Simulation summary

## molybdenum gallium boride (Mo3GaB3) [Cmcm, orthorhombic], neutral vacancy on the gallium sublattice
r²SCAN results
net moment change per monovacancy (ΔM_vac): 0.00 Bohr magnetons

## In3KSe4Te2Tl2 [I4/mcm, tetragonal], (1 1 0) face
r²SCAN+rVV10 results
γ_surf: 0.3 J/m²

## Hf-Re compound HfRe [Pm-3m, cubic], (1 1 0) face
GGA-PBEsol results
γ_surf: 2.8 J/m²

## bismuth aluminum sulfide (BiAlS3) [C2/m, monoclinic]
HSE results
computed band gap: 1.9 eV

## Zr-Ir compound Zr3Ir4 [R-3, rhombohedral], (3-2-12) face
r²SCAN results
γ_surf: 2.0 J/m²

## BiCaF4LaO2 [I4mm, tetragonal]
PBE0 results
total magnetic moment per atom: 0.0 μ_B/atom

## Mn-Ag-In compound MnAg3In2 [Pm, monoclinic], (1 0 -2) face
GGA-PBEsol results
γ_surf: 0.9 J/m²

## B28LiN28 [P-1, triclinic]
r²SCAN+D4 results
G: 100 GPa
tensile modulus: 245 GPa

## cesium lanthanum titanium oxide (CsLaTi2O6) [Pm-3m, cubic]
r²SCAN+rVV10 results
total magnetic moment per atom: 0.0 μ_B/atom

## potassium scandium telluride (K3Sc4Te8) [R-3m, rhombohedral], (01-12) face
r²SCAN+rVV10 results
γ_surf: 0.4 J/m²

## Au11Mg6ReSc6Sn12 [Pm, monoclinic], (1 0 0) face
RPBE results
DFT (RPBE) adsorption energy for H*: -0.16 eV
DFT (RPBE) adsorption energy for S*: -1.41 eV
RPBE adsorption energy of H relative to that of S: 1.24 eV

## Li2MgSiS4 [Pmn21]
r²SCAN results
G: 19 GPa
tensile modulus: 51 GPa

## GeLa3N [Cmcm, orthorhombic]
r²SCAN+rVV10 results
bulk modulus K: 63 GPa

## Mg3NF3 [Pm-3m]
r²SCAN+rVV10 results
volume per atom: 11 A^3/atom
observed: volume 10.71 Å³/atom (diffraction)

## sodium strontium antimonide (NaSrSb) [F-43m, cubic]
r²SCAN+rVV10 results
G: 15 GPa
tensile modulus: 38 GPa

## AsCaLaTe [F-43m, cubic]
r²SCAN+rVV10 results
total magnetic moment per atom: 0.0 μ_B/atom